{"compound": "In2GaBN4", "space_group": "R3m", "method": "HSE", "cell volume per atom [Å^3/atom]": 12}
{"compound": "Ag12InSn2", "space_group": "I4/m", "method": "WC", "theoretical band gap [eV]": 0.0}
{"compound": "CaS2C2O6F6", "space_group": "R-3", "system": "biaxial ε_∥ = +1.2%, (0001) plane", "method": "rev-vdW-DF2", "remark": "doubtful: the pseudopotential, basis or grid may have caused an error", "cell volume per atom [Å^3/atom]": 15}
{"compound": "NiPt5Fe4", "space_group": "P4/mmm", "system": "external pressure of 3 GPa", "method": "r²SCAN", "ΔV/V_0 [%]": -1.283}
{"compound": "wurtzite InAs", "space_group": "P63mc", "method": "TM", "cell volume per atom [Å^3/atom]": 28, "expt.": "InAs (F-43m): volume 27.79 Å³/atom (diffraction)"}
{"compound": "Ni2Au3Ba", "space_group": "P6/mmm", "method": "PET-OMat-S (machine-learned potential)", "polycrystalline shear modulus in the Voigt-Reuss-Hill approximation [GPa]": 35.41, "Young's modulus E in the Hill approximation [GPa]": 94.27, "single-crystal elastic constant C11 [GPa]": 121.3, "single-crystal elastic constant C12 [GPa]": 68.49, "single-crystal elastic constant C13 [GPa]": 76.63, "single-crystal elastic constant C33 [GPa]": 163.2}
{"compound": "Ag2CoMgCs2S4", "space_group": "C222", "method": "HSE", "ΔH_f [eV per atom]": -1.0}
{"compound": "Mo2VSi3C6", "space_group": "P3m1", "system": "uniaxially strained by +1% along [1-100]", "method": "r²SCAN", "lattice parameter a [angstrom]": 3.147, "unit cell dimension c [angstrom]": 15.95, "density [g cm⁻³]": 4.877, "⟨d_NN⟩ [angstrom]": 1.920, "min. Si–1NN distance [angstrom]": 1.894, "longest Si bond length in the first coordination shell [angstrom]": 1.920}
{"compound": "AlIn2As3", "space_group": "Cmcm", "method": "MACE-MPA-0 (machine-learned potential)", "lowest zone-centre optic mode frequency (negative when imaginary) [1/cm]": -56.37}
{"compound": "Cr5Nb", "space_group": "Cmmm", "method": "mBEEF", "average DOS within approximately ±0.2 eV of the Fermi level [states/eV per atom]": 0.600}
{"compound": "MoWSc2", "space_group": "P4mm", "method": "WC", "cell volume per atom [Å^3/atom]": 19}
{"compound": "AlRu4Hf3", "space_group": "R-3m", "method": "HSE", "bulk modulus [GPa]": 217}
{"compound": "YNi2Ga", "space_group": "P63/mmc", "method": "r²SCAN", "cell volume per atom [Å^3/atom]": 16}
{"compound": "Al5AgNi2Co2", "space_group": "P2/m", "method": "r2SCAN-L", "average DOS within approximately ±0.2 eV of the Fermi level [states/eV per atom]": 0.499}
{"compound": "AlNiTi6", "space_group": "Pm-3", "system": "biaxial ε_∥ = +0.5%, (001) plane", "method": "HSE", "theoretical band gap [eV]": 0.0}
{"compound": "CrHf4C2N3", "space_group": "I4mm", "method": "r²SCAN", "remark": "not the ground state", "magnetization M [μB/atom]": 0.3}
{"compound": "TiZrRb4Sb4", "space_group": "I222", "method": "GGA-PBEsol", "θ_D from the mean sound velocity [K]": 120.8}
{"compound": "CoFe4Nb", "space_group": "F-43m", "method": "LDA", "remark": "doubtful: it includes the strain energy of another functional's geometry", "ΔH_f [eV per atom]": -0.1}
{"compound": "HfCrNb2C4", "space_group": "C2/m", "system": "spins alternating (010) planes", "method": "r²SCAN", "average DOS within approximately ±0.4 eV of the Fermi level [states/eV per atom]": 0.285, "maximum local spin moment [μB]": 2.399}
{"compound": "GaMn4Ge3", "space_group": "R3", "system": "+3.6% equibiaxial strain in (10-10), other strain components zero", "method": "MACE-MPA-0 (machine-learned potential)", "ΔE vs. the undeformed cell [meV per atom]": 26.03, "mean biaxial stress (tension positive) [GPa]": 7.683}
{"compound": "VNbCu2O6", "space_group": "R3", "method": "HSE", "cell volume per atom [Å^3/atom]": 11}
{"compound": "Al2Cu3CoHf2", "space_group": "P3m1", "system": "uniaxially strained by -0.8% along [11-20]", "method": "GAM", "average DOS within approximately ±0.2 eV of the Fermi level [states/eV per atom]": 0.575, "ΔE vs. the undeformed cell [meV per atom]": 0.603, "uniaxial stress σ (positive in tension) [GPa]": -1.505}
{"compound": "CoIr2Nb", "space_group": "Amm2", "method": "PET-OMat-S (machine-learned potential)", "ΔH_f [eV per atom]": -0.4}
{"compound": "Al3CuNiPdZr3", "space_group": "P-6", "system": "biaxial ε_∥ = -0.75%, (11-20) plane", "method": "GGA-PBEsol", "cell volume per atom [Å^3/atom]": 16}